DFT results

According to EAM (force field), the (0001) surface of Au2Cu (P-3m1) (19.8 Å film) has a surface formation energy of 1.01 J m-2.

According to MACE-MPA-0 (machine-learned potential), TaNb3O10 (Pm) has a mixing energy relative to Ta₂O₅ and Nb₂O₅ in the Pbam structure of 0.289 meV atom⁻¹.

According to PBEsol, the (110) surface of B2 TiZn (Pm-3m) (6.6 Å film) has a mean NN distance of 2.662 angstrom, a slab thickness d between the centres of the outermost atoms of 4.471 angstrom and a shortest nearest-neighbor distance of 2.638 angstrom.

According to r2SCAN+rVV10, WNbS₂Se₂ (Pm) has a ΔEf of -0.94 eV/atom.

At the r2SCAN+rVV10 level, the (0 1 0) facet of Mo₂NbTi (Imm2) (4.4 Å thick film) shows a vacuum work function of 4.47 eV.

According to MACE-MPA-0 (machine-learned potential), Ni₃Ti₅Si₈ (Pm) has a Voigt–Reuss–Hill shear modulus of 59.99 GPa, a modulus of elasticity (Hill average) of 157.1 GPa and a largest normal-mode wavenumber at the simulation cell's Brillouin-zone center of 394.2 1/cm.

According to optB88-vdW, C(N) (next to 3 Cr and 3 W) in CrWVN₃ (P3m1) (8.33% C doping) has a near-Fermi-level density of states (DOS, window half-width ≈ 0.4 eV) of 0.628 states/eV per atom.

At the r2SCAN level, the (112̄0) facet of Si₉C (R3m) (3.7 Å thick film) shows an E_vac − E_VBM of 5.34 eV.

At the r2SCAN+rVV10 level, As2S3 (C2/m) shows a volume per atom of 21.8 A^3/atom. When As2S3 (P21/c) is measured, the volume is 23.38 Å³/atom (diffraction).

According to MACE-MPA-0 (machine-learned potential), the (001) surface of Pd4Se (P-421c) (8.5 Å film) has a surface formation energy of 1.06 J m-2.

According to HSE06@PBE, the (112̄0) facet of wurtzite GaAs (8.0 Å thick film) has a theoretical bandgap energy of 1.99 eV. When bulk GaAs (F-43m) is measured, the band gap is 1.42 eV (300 K, bulk).

At the PBE level, W₂TaC₃ (P6̄m2) shows a near-Fermi-level density of states (DOS, window half-width ≈ 0.4 eV) of 0.369 states/eV per atom.

According to LDA, Al₇As₄Sb₃ (R3m) has a theoretical largest spacing between adjacent energy levels near the Fermi level of 0.326 eV and a theoretical energy gap between occupied and unoccupied states of 0.326 eV. In experiments on Al7As4Sb3 (alloy, F-43m), the band gap is 1.64 eV (film, photocurrent spectrum).

At the PBE level, the (1 0 0) facet of θ-Al₂O₃ (11.6 Å thick film) shows an E_vac − E_VBM of 6.93 eV.

At the PBE level, PdPtGeSi (Pmc2₁) shows a min. optical phonon freq. at Γ (imag. as negative) of 61.96 1/cm.

At the r2SCAN level, Ta(W) in MoWO₆ (P4mm) (1 of 4 replaced) shows a lattice parameter a of 5.322 angstrom and a ΔV_atom/V_atom of 0.903 %.